DFT results

Calculations on Sc8AsP3S4 in R-3m with PET-OMAD-S (machine-learned potential) yield a volume per atom of 17.8 A^3/atom.
Calculations on Li2MgSiS4 in I-42m, #121 with hybrid DFT (HSE06) yield a volume per atom of 19.9 A^3/atom.
With GFN1-xTB (tight binding), we obtain for CdPb3Se4 in P4/mmm, #123 a volume per atom of 25.8 A^3/atom.
With PET-OMat-S (machine-learned potential), we obtain for WMoLu2N6 in R3, #146 a volume per atom of 12.3 A^3/atom.
With MACE-MPA-0 (machine-learned potential), we obtain for Ni2Pt3Fe2 in Cm, #8 a volume per atom of 13.5 A^3/atom.
Calculations on Pb4CdS4Se in R3m, #160 (+2.25% uniaxial strain along [11-20]) with DFT-PBEsol yield a volume per atom of 25.1 A^3/atom.
With DFT-PBEsol, we obtain for SnMn2YSi in I4mm, #107 (-1% uniaxial strain along [110]) a volume per atom of 17.3 A^3/atom.
In experiments on C4H10Br2CuN10 (P-1) at ambient pressure, the volume is 11.06 Å³/atom (295 K, diffraction). Calculations on C4H10Br2CuN10 in P-1, #2 (at 2 GPa) with r2SCAN+D3(BJ) yield a volume per atom of 9.8 A^3/atom.
Calculations on VTiO4 in I-4m2, #119 with DFT-PBEsol yield a volume per atom of 11.0 A^3/atom.
With DFT (r2SCAN), we obtain for In4AuAgYb2 in Amm2, #38 (+3% uniaxial strain along [010]) a volume per atom of 23.6 A^3/atom.
With DFT-PBEsol, we obtain for TiZr3Se in Pm-3m, #221 a volume per atom of 23.7 A^3/atom.
With vdW-DF-cx, we obtain for PbBaI in R-3m, #166 a volume per atom of 42.8 A^3/atom.